Computed values

* Zn2PbSe4 (I-42m, #121): SevenNet-0 (machine-learned potential) (remark: without LO-TO splitting) maximum zone-center phonon frequency (no LO-TO splitting) 197 cm⁻¹
* ordered LaAs0.8P0.2 (I4/mmm, #139): HSE (remark: doubtful: the gap is so narrow that the bands may be crossed or inverted) calculated Eg^dir 0.162 eV
* HfH2Te2 (C2/m, #12): DFT-LDA (remark: doubtful: it includes the strain energy of another functional's geometry) ΔHf -0.46 eV/atom
* ordered Nb0.75Ta0.25Ru (P4/mmm, #123): r²SCAN cell volume per atom 15.9 Å^3/atom
* Cs2KHSe2O8 (C2/m, #12): HSE cell volume per atom 19.2 Å^3/atom
* CuAgCdSiSe2Te2 (Aem2, #39): WC (remark: doubtful: it includes the strain energy of another functional's geometry) ΔE vs. C2 order 5.261 meV atom⁻¹
* BaLaMnO4 (I4mm, #107): PET-OMat-S (machine-learned potential) cell volume per atom 15.0 Å^3/atom
* Ru3Si (Fm-3m, #225): TM DOS within ~0.2 eV of EF 1.231 states/eV per atom, mean Fermi velocity ⟨vF⟩ 2.575 10⁵ m/s, near-EF spin polarization 13.09 %, largest atomic spin magnetic moment 1.074 μ_B
* YCo (Cmcm, #63): WC cell volume per atom 19.2 Å^3/atom
* Zr5Ru4Co (P4/mmm, #123), at 6 GPa: r²SCAN cell volume per atom 16.5 Å^3/atom
* Hf3Fe4Al (R-3m): r2SCAN+rVV10 DOS within ~0.2 eV of EF 0.630 states/eV per atom
* HfNiCuAl (P-3m1): r²SCAN ΔHf -0.52 eV/atom
* Ta6Zr6PdPt3 (R3, #146): GGA-PBEsol DOS within ~0.4 eV of EF 0.713 states/eV per atom
* Na2NiCuAs2 (P-6m2): r²SCAN cell volume per atom 19.7 Å^3/atom
* MoPd7 (P-6m2): GGA-PBEsol elastic stiffness c33 373.5 GPa, elastic stiffness c44 52.99 GPa, Poisson's ratio (Hill) 0.355, polycrystalline longitudinal sound velocity 5.145 km s⁻¹, vt (polycrystal) 2.439 km s⁻¹, Debye temperature from elastic constants 334.6 K
* In2GaScN4 (Amm2, #38): r²SCAN cell volume per atom 14.3 Å^3/atom
* Ru2NiCu5 (P3m1): PET-OMat-S (machine-learned potential) elastic stiffness c44 54.70 GPa, Poisson's ratio (Hill) 0.325, polycrystalline longitudinal sound velocity 5.258 km s⁻¹, vt (polycrystal) 2.678 km s⁻¹, Debye temperature from elastic constants 386.2 K
* rutile VO2 (P42/mnm), +1.5% uniaxial strain along [110], other dimensions held: DFT-LDA net magnetic moment μ 0.32 μB per atom
* BP (P63/mmc, #194), +1.5% equibiaxial strain in (0001): rev-vdW-DF2 me* 0.55 m_0; vs measured: unstrained BP (zincblende, F-43m): electron mass = 0.67 m_e (300 K)
* TiTa2NbS8 (P2/m, #10): r2SCAN+D3(BJ) cell volume per atom 19.3 Å^3/atom
* cubic perovskite KTaO3: WC (remark: doubtful) mh* (harmonic average over directions) 1.457 m_0
* HfTi2PdNi3Sb4 (Pm, #6): MACE-MPA-0 (machine-learned potential) Voigt–Reuss–Hill shear modulus 35.16 GPa, Young's modulus E in the Hill approximation 93.81 GPa, Poisson's ratio (Hill) 0.334, polycrystalline longitudinal sound velocity 4.089 km s⁻¹, vt (polycrystal) 2.041 km s⁻¹, Debye temperature from elastic constants 257.0 K
* BaP3 (P21/c, #14): vdW-DF-C09 cell volume per atom 24.4 Å^3/atom
* NaSnAs (P63mc, #186): r²SCAN cell volume per atom 27.3 Å^3/atom
* NbMoAl6 (P4/mmm, #123), under uniaxial strain of -4.5% in the [001] direction: HSEsol cell volume per atom 14.6 Å^3/atom
* Hf4Ru3Zn (P4/mmm), at 4 GPa: r2SCAN+SOC DOS within ~0.2 eV of EF 0.203 states/eV per atom
* FeRuGa (Cm, #8): r²SCAN (remark: not the ground state) DOS within ~0.4 eV of EF 0.652 states/eV per atom, near-EF spin polarization -8.30 %, largest atomic spin magnetic moment 2.809 μ_B
* La2Al (Pnma, #62): PET-OMat-S (machine-learned potential) lowest Γ-point phonon frequency excluding acoustic modes (imaginary reported as negative) 35.33 cm⁻¹
* C5H3BrN2Se2 (P1, #1), at 4 GPa: HSE06+BSE Eb^exc of the direct-exciton ground state 0.599 eV, lowest bright exciton energy 2.549 eV
* Pb2SeTe (Pmn21): r2SCAN+rVV10 mass density 8.066 g/cm³, mean nearest-neighbour distance 3.064 angstrom, cell parameter a 4.473 angstrom, lattice constant b 12.65 angstrom, lattice parameter c 4.519 angstrom, mean bond length between the Pb site and its 3 nearest neighbours 3.079 angstrom
* CrCl3 (Pm-3m, #221): BEEF-vdW (remark: not the ground state) net magnetic moment μ 0.75 μB per atom; vs measured: CrCl3 (rhombohedral low-temperature phase, R-3): saturation moment per atom = 0.75 μB (in a saturating field, 2 K, magnetization)
* AgAlPbSe4 (I-4): r²SCAN calculated bandgap energy 0.68 eV